compound, space group, case, experimental value, functional, remark, result
LiScSn2O6, R3, -, -, HSE, -, unit-cell parameter a 5.293 Å; c-axis length 14.12 Å; ρ 5.603 g/cm^3; average nearest-neighbour interatomic distance 2.036 Å; distance from lithium to the closest atom in its first coordination shell 2.058 Å; first-shell Li bond distance (max.) 2.058 Å
TaMoSi2C4, P3m1, at 4 GPa, -, r²SCAN, -, unit-cell parameter a 3.143 Å; c-axis length 10.99 Å; ρ 6.729 g/cm^3; average nearest-neighbour interatomic distance 1.934 Å; average Ta-site bond length (4 nearest neighbors) 2.052 Å
Li2CdGeSe2Te2, Fmm2, -, -, HSE, -, unit-cell parameter a 8.398 Å; lattice constant b 8.720 Å; ρ 4.587 g/cm^3; average nearest-neighbour interatomic distance 2.514 Å; distance from cadmium to the closest atom in its first coordination shell 2.731 Å; first-shell Cd bond distance (max.) 2.825 Å
GePb2Te3, P-3m1, -, -, HSE, -, unit-cell parameter a 4.461 Å; c-axis length 11.05 Å; ρ 7.584 g/cm^3; average nearest-neighbour interatomic distance 3.132 Å; distance from lead to the closest atom in its first coordination shell 3.231 Å; first-shell Pb bond distance (max.) 3.245 Å
Sn2GeSi, P3m1, -, -, r²SCAN, -, unit-cell parameter a 4.272 Å; c-axis length 14.17 Å; ρ 5.015 g/cm^3; average nearest-neighbour interatomic distance 2.573 Å
Ag2CdVTe4, I-42m, -1% uniaxial strain along [001], -, r²SCAN, -, unit-cell parameter a 6.368 Å; c-axis length 12.56 Å; ρ 5.801 g/cm^3; average nearest-neighbour interatomic distance 2.667 Å; distance from vanadium to the closest atom in its first coordination shell 2.587 Å; first-shell V bond distance (max.) 2.587 Å
BeAg2I3Br, Cm, -, -, GGA-PBEsol, -, unit-cell parameter a 9.093 Å; lattice constant b 8.803 Å; c-axis length 7.113 Å; ρ 5.051 g/cm^3; average nearest-neighbour interatomic distance 2.431 Å; conventional unit-cell parameter β 127.7 °
wurtzite CdSe, P6_3mc, -, "a = 4.299, c = 7.015 Å (300 K), density = 5.66 g/cm³ (cadmoselite, wurtzite type, X-ray density)", r²SCAN, -, unit-cell parameter a 4.340 Å; c-axis length 7.078 Å; ρ 5.504 g/cm^3; average nearest-neighbour interatomic distance 2.655 Å; mean separation ⟨d⟩ between selenium and its 4 closest neighbors 2.657 Å
VPd2Pt, P4/mmm, -, -, r²SCAN, -, unit-cell parameter a 3.860 Å; c-axis length 3.924 Å; ρ 13.03 g/cm^3; average nearest-neighbour interatomic distance 2.729 Å
BeZn2SeTeS, Cm, -, -, GGA-PBEsol, -, unit-cell parameter a 20.31 Å; lattice constant b 3.914 Å; c-axis length 6.754 Å; ρ 4.961 g/cm^3; average nearest-neighbour interatomic distance 2.306 Å; conventional unit-cell parameter β 109.3 °
Tl3Ga3SeS2Te3, P1, at 3 GPa, -, rVV10, -, unit-cell parameter a 6.037 Å; lattice constant b 6.397 Å; c-axis length 8.779 Å; ρ 7.220 g/cm^3; average nearest-neighbour interatomic distance 2.577 Å; distance from sulfur to the closest atom in its first coordination shell 2.285 Å
Eu3Zn2Ga, P4/mmm, -, -, GGA-PBEsol, -, unit-cell parameter a 3.656 Å; c-axis length 10.92 Å; ρ 7.467 g/cm^3; average nearest-neighbour interatomic distance 3.159 Å; mean separation ⟨d⟩ between europium and its 8 closest neighbors 3.162 Å
InGeTe2, R-3m, -, -, r²SCAN, -, unit-cell parameter a 4.308 Å; c-axis length 21.16 Å; ρ 6.484 g/cm^3; average nearest-neighbour interatomic distance 3.025 Å
GdGa3O6, R3, -, -, GGA-PBEsol, -, unit-cell parameter a 5.213 Å; c-axis length 13.68 Å; ρ 7.157 g/cm^3; average nearest-neighbour interatomic distance 1.971 Å; distance from oxygen to the closest atom in its first coordination shell 1.923 Å; first-shell O bond distance (max.) 2.197 Å
GaAl3As3Sb, Cm, -, -, HSE, -, unit-cell parameter a 13.60 Å; lattice constant b 4.101 Å; c-axis length 7.105 Å; ρ 4.232 g/cm^3; average nearest-neighbour interatomic distance 2.481 Å; conventional unit-cell parameter β 100.1 °
MgHgTe2, P3m1, -, -, r²SCAN, -, unit-cell parameter a 4.616 Å; c-axis length 7.516 Å; ρ 5.749 g/cm^3; average nearest-neighbour interatomic distance 2.814 Å; distance from mercury to the closest atom in its first coordination shell 2.844 Å; first-shell Hg bond distance (max.) 2.853 Å
ZrNi2Si2, I4/mmm, at 2.5 GPa, "ZrNi2Si2 (I4/mmm) at ambient pressure: a = 3.75, c = 9.68 Å (diffraction)", GGA-PBEsol, -, unit-cell parameter a 3.714 Å; c-axis length 9.605 Å; ρ 6.638 g/cm^3; average nearest-neighbour interatomic distance 2.364 Å; distance from silicon to the closest atom in its first coordination shell 2.238 Å; first-shell Si bond distance (max.) 2.303 Å
CuSiO3, Pmma, +1.5% uniaxial strain along [010], "CuSiO3 (orthorhombic, CuGeO3 type, Pmma): a = 8.774, b = 2.833, c = 4.636 Å (powder, standard setting, X-ray diffraction, on the paper's own axes)", r²SCAN+D3(BJ), not the ground state, unit-cell parameter a 8.621 Å; lattice constant b 2.871 Å; c-axis length 4.574 Å; ρ 4.096 g/cm^3; average nearest-neighbour interatomic distance 1.686 Å; distance from silicon to the closest atom in its first coordination shell 1.615 Å
WN, Cm, -, "WN (hexagonal, P-6m2): density = 15940 kg/m³, or 15.94 g/cm³", r²SCAN, -, unit-cell parameter a 7.155 Å; lattice constant b 2.913 Å; c-axis length 4.268 Å; ρ 15.09 g/cm^3; average nearest-neighbour interatomic distance 2.085 Å; conventional unit-cell parameter β 101.8 °
TaWS2Se2, P3m1, +2% biaxial strain in the (0001) plane, -, r²SCAN+D3(BJ), -, unit-cell parameter a 3.375 Å; c-axis length 12.57 Å; ρ 7.862 g/cm^3; average nearest-neighbour interatomic distance 2.492 Å; distance from selenium to the closest atom in its first coordination shell 2.554 Å; first-shell Se bond distance (max.) 2.590 Å
TeO2, Fdd2, -1% uniaxial strain along [010], unstrained TeO2 (P41212): density = 5.9 g/cm³, HSE, -, unit-cell parameter a 8.329 Å; lattice constant b 10.23 Å; c-axis length 4.549 Å; ρ 5.468 g/cm^3; average nearest-neighbour interatomic distance 1.871 Å; distance from oxygen to the closest atom in its first coordination shell 1.871 Å
LiNbO3-type ZnSnO3, -, +2% biaxial strain in the (11-20) plane, "unstrained ZnSnO3 (R3c): a = 5.262, c = 14.003 Å (powder)", r²SCAN, -, unit-cell parameter a 5.327 Å; c-axis length 14.30 Å; ρ 6.705 g/cm^3; average nearest-neighbour interatomic distance 2.008 Å; distance from tin to the closest atom in its first coordination shell 2.040 Å; first-shell Sn bond distance (max.) 2.132 Å
Y2GaN3, Immm, -, -, r²SCAN, -, unit-cell parameter a 3.306 Å; lattice constant b 4.852 Å; c-axis length 9.795 Å; ρ 6.120 g/cm^3; average nearest-neighbour interatomic distance 2.273 Å; mean separation ⟨d⟩ between gallium and its 6 closest neighbors 2.298 Å
VIr3, Pm-3m, -, a = 3.812 Å (L1_2), r²SCAN, -, unit-cell parameter a 3.816 Å; ρ 18.75 g/cm^3; average nearest-neighbour interatomic distance 2.698 Å
Ce3YO, Pm-3m, at 0.5 GPa, -, GGA-PBEsol, -, unit-cell parameter a 4.848 Å; ρ 7.654 g/cm^3; average nearest-neighbour interatomic distance 2.625 Å; average Ce-site bond length (2 nearest neighbors) 2.424 Å
Ca3WO6, C2/m, -, -, r²SCAN, -, unit-cell parameter a 9.716 Å; lattice constant b 5.713 Å; c-axis length 5.662 Å; ρ 5.080 g/cm^3; average nearest-neighbour interatomic distance 2.037 Å; conventional unit-cell parameter β 123.7 °
MoOBr2I2, C2/m, +0.75% biaxial strain in the (001) plane, -, r²SCAN+rVV10, -, unit-cell parameter a 13.25 Å; lattice constant b 3.775 Å; c-axis length 9.174 Å; ρ 5.175 g/cm^3; average nearest-neighbour interatomic distance 2.359 Å; distance from iodine to the closest atom in its first coordination shell 2.712 Å
HfS3, P2_1/m, -, "a = 5.114, b = 3.608, c = 8.974 Å (monoclinic ZrSe3-type, powder XRD, on the paper's own axes), density = 5.7 g/cm³", HSE06+D3, -, unit-cell parameter a 5.079 Å; lattice constant b 3.577 Å; c-axis length 9.121 Å; ρ 5.545 g/cm^3; average nearest-neighbour interatomic distance 2.313 Å; conventional unit-cell parameter β 96.87 °
Sc2Se3, Pnma, +4.5% biaxial strain in the (001) plane, "unstrained Sc2Se3 (Sc2S3 type, orthorhombic, Fddd): density = 4.55 g/cm³ (298 K)", HSE, -, unit-cell parameter a 11.02 Å; lattice constant b 3.942 Å; c-axis length 10.17 Å; ρ 4.910 g/cm^3; average nearest-neighbour interatomic distance 2.749 Å; distance from selenium to the closest atom in its first coordination shell 2.711 Å
Ti2NbRh3, P4/mmm, -, -, r²SCAN, -, unit-cell parameter a 2.950 Å; c-axis length 10.37 Å; ρ 9.152 g/cm^3; average nearest-neighbour interatomic distance 2.653 Å
GeSi4, C2/m, -, -, r²SCAN, -, unit-cell parameter a 12.86 Å; lattice constant b 3.879 Å; c-axis length 9.496 Å; ρ 2.981 g/cm^3; average nearest-neighbour interatomic distance 2.362 Å; conventional unit-cell parameter β 119.5 °
RuCo2NiSi8, P4/mmm, +1% biaxial strain in the (001) plane, -, r²SCAN, -, unit-cell parameter a 5.399 Å; c-axis length 5.454 Å; ρ 5.247 g/cm^3; average nearest-neighbour interatomic distance 2.323 Å; distance from nickel to the closest atom in its first coordination shell 2.355 Å; first-shell Ni bond distance (max.) 2.355 Å